rhombohedral copper chromium bromide (Cu2CrBr6) (No. 148)
functional: DFT-PBEsol
net magnetization: 0.44 μB/atom

tetragonal V2MnIr2Ru intermetallic (No. 107)
functional: MGGAC
net magnetization: 1.09 μB/atom

cubic Ba2HoSbO6 (No. 225), (001)-plane biaxial strain: -4.5%
functional: PBE0-1/3
remark: not the ground state
net magnetization: 0.40 μB/atom

DyAg3Ga2 (P6/mmm), on the lattice of DyCu3Ga2
functional: DFT-PBEsol
net magnetization: 0.81 μB/atom

cubic CrFe4Pt intermetallic (No. 216)
functional: mBEEF
net magnetization: 2.57 μB/atom

cubic CoPt3 intermetallic (No. 221)
functional: vdW-DF
net magnetization: 0.74 μB/atom
observed: saturation moment per atom 0.7 μB

Heusler TaNi2Ga, in the HfNi2Ga lattice
functional: DFT (LDA)
net magnetization: 0.00 μB/atom

CrCuTe4 (P2/m), -3% biaxial strain in the (100) plane
functional: DFT (LDA)
net magnetization: 0.41 μB/atom

orthorhombic tantalum vanadium iridium oxide (TaVIr2O8) (No. 71), (001)-plane biaxial strain: -0.5%
functional: DFT-HSE06
net magnetization: 0.00 μB/atom

TiAlGe (P-62m), on the lattice of ScAlGe
functional: DFT-PBEsol
net magnetization: 0.06 μB/atom

stannite Ag2CoSnS4, (100)-plane biaxial strain: -1.6%
functional: vdW-DF
net magnetization: 0.00 μB/atom

tetragonal Li2CuNi5 intermetallic (No. 139)
functional: DFT-r2SCAN
net magnetization: 0.33 μB/atom